Simulation summary

Calculations on Ga2InAs3 [No. 119] (+2.4% biaxial strain in the (001) plane) with GFN1-xTB (tight binding) yield a volume of 25 Å³ per atom.

With DFT-PBE, we obtain for AlScP2 [No. 156] a hole mass (harmonic mean over directions) of 2.290 m_e, a shear modulus (Hill average) of 17.51 GPa, a Young's modulus (Hill average) of 48.45 GPa, an elastic constant C11 of 99.46 GPa and an elastic constant C12 of 50.04 GPa.

With DFT-PBEsol, we obtain for ZnGeP2 (zinc germanium phosphide) [No. 122] (on the lattice of CdGeP2) a mean electron effective mass of 0.06 electron masses.

With mBJ, we obtain for FeTa2O6 (iron(II) tantalate) [No. 136] (spins ferromagnetic) a net magnetic moment of 0.4 μB per atom.

Calculations on GaAgSeTe [No. 9] (+2.4% biaxial strain in the (001) plane, other dimensions held) with GLLB-SC yield a calculated band gap of 0.7 eV.

With SevenNet-0+D3(BJ) (machine-learned potential), we obtain for GeSi2N4 [No. 9] (+1% uniaxial strain along [010]) a volume of 10 Å³ per atom.

With Stillinger-Weber (force field), we obtain for Cd2ZnSeTe2 [P3m1] a lowest optical phonon at the zone centre (negative if imaginary) of 47.43 cm⁻¹.

With DFT-PBEsol, we obtain for ordered In0.5Ga0.5Sb [No. 156] a density of 5.621 g/cm³, a mean distance to the nearest neighbour of 2.703 Å, a lattice constant a of 4.468 Å, a lattice constant c of 21.94 Å and a mean distance from the Ga site to its 4 nearest neighbours of 2.692 Å.

With MACE-MPA-0 (machine-learned potential), we obtain for CaGe2 (calcium digermanide) [No. 164] a volume of 23 Å³ per atom.

With rev-vdW-DF2, we obtain for GeSn2S3Se3 [No. 8] a volume of 24 Å³ per atom.

With MACE-MPA-0 (machine-learned potential), we obtain for a sheet of W2Se3Te (+1.6% biaxial strain in its plane) an energy relative to the unstrained cell of 7.358 meV/atom and a mean in-plane stress, positive in tension of 2.167 N/m.

With DFT-r2SCAN, we obtain for ordered Hf0.75Ti0.25N [No. 221] a lattice constant a of 4.459 Å, a density of 11.97 g/cm³, a mean distance to the nearest neighbour of 2.230 Å, a shortest distance from Hf to its first shell of neighbours of 2.230 Å and a longest distance from Hf to its first shell of neighbours of 2.230 Å.

With SevenNet-0 (machine-learned potential), we obtain for BePt2Ge [No. 225] (remark: without LO-TO splitting) a highest zone-center phonon frequency of 104 cm⁻¹.

With DFT-PBE, we obtain for MoReCu2O6 [No. 148] a formation energy of -1.2 eV per atom.

With DFT-HSE06, we obtain for a 2D form of VTa3Se8 (remark: doubtful) a largest spin moment on one atom of 1.290 μB.

With DFT-PBE, we obtain for Ga6PAs5 [Cm] (-2.25% biaxial strain in the (001) plane) a mean electron effective mass of 0.04 electron masses.

In the lab, GeO2 (P3221) shows a volume of 13.54 Å³/atom (298 K, diffraction). Calculations on alpha-quartz germanium dioxide [No. 154] with MACE-MPA-0+D3(BJ) (machine-learned potential) yield a volume of 14 Å³ per atom.

With PET-OMat-S (machine-learned potential), we obtain for Pt3PbCaO8 [No. 160] (+1.5% uniaxial strain along [11-20]) an energy relative to the unstrained cell of 1.447 meV/atom and a uniaxial stress, positive in tension of 2.114 GPa.

With DFT-PBEsol, we obtain for In2GaSb3 [Imm2] a volume of 32 Å³ per atom.

With LAK, we obtain for a 2D form of Mo3WSSe7 a mean electron effective mass of 0.47 electron masses.

Calculations on ordered Hf0.25Zr0.75O2 [No. 25] with MACE-MPA-0+D3(BJ) (machine-learned potential) yield a volume of 11 Å³ per atom.

Calculations on AuPt [No. 187] (+2.25% biaxial strain in the (0001) plane) with DFT-r2SCAN yield a mean Fermi velocity of 7.099 10⁵ m/s and a mean in-plane stress, positive in tension of 6.194 GPa.

Calculations on SnTiCaSrO6 [No. 82] (-1% biaxial strain in the (100) plane) with DFT-PBE (remark: doubtful) yield a mean electron effective mass of 0.73 electron masses.

With DFT-PBEsol, we obtain for Co2GeSi [Pmn21] a density of states within about 0.2 eV of the Fermi level of 0.609 states/eV per atom, a spin polarisation near the Fermi level of -22.46 % and a largest spin moment on one atom of 0.289 μB.

With DFT-PBE, we obtain for CuCa2B2O6 [No. 166] (at 12 GPa) a net magnetic moment of 0.1 μB per atom.

With SevenNet-0 (machine-learned potential), we obtain for GaB3N3P [No. 156] (remark: doubtful: it includes the strain energy of another functional's geometry) a formation energy of 0.0 eV per atom.

Calculations on ordered Sc0.5Ga0.5N [No. 115] with DFT-PBEsol yield a calculated band gap of 1.9 eV.

Calculations on RuMo [No. 164] with DFT-r2SCAN yield a formation energy of 0.2 eV per atom.

With rigid-ion Morse (force field), we obtain for Mg3Co5O8 [Pm] (remark: not the ground state) a shear modulus (Hill average) of 32.02 GPa, a Young's modulus (Hill average) of 88.04 GPa, a Poisson's ratio (Hill average) of 0.375, a longitudinal speed of sound in a polycrystal of 6.113 km/s, a transverse speed of sound in a polycrystal of 2.734 km/s and an elastic Debye temperature of 401.0 K.

Experimentally, unstrained KTaO3 (cubic perovskite, Pm-3m) has a static permittivity of 242 (298 K). Calculations on KTaO3 (potassium tantalate) [No. 221] (-3% uniaxial strain along [111]) with DFT-r2SCAN yield a static dielectric constant of 553.

With DFT-HSE06, we obtain for a 2D form of TiS2 (titanium disulfide) (on the lattice of SnS2) a calculated smallest direct gap of 1.501 eV.

Calculations on NaCl-type magnesium selenide with PW91 yield a hole mass (harmonic mean over directions) of 0.353 m_e.